According to PET-OMat-S+D3(BJ) (machine-learned potential), Y6ScGaN8 (space group C2/m) (+0.5% uniaxial strain along [001]) has an atomic volume of 13.5 Å³ per atom.
Measurements on NaBr (Fm-3m) find a volume of 26.64 Å³/atom (diffraction). According to PBE, rock-salt NaBr (space group Fm-3m) has an atomic volume of 27.5 Å³ per atom.
According to r2SCAN, TaOS (space group #65) (at 8 GPa) has an atomic volume of 14.8 Å³ per atom.
According to PBEsol, ScGa₂AlO₆ (space group #187) has an atomic volume of 10.6 Å³ per atom.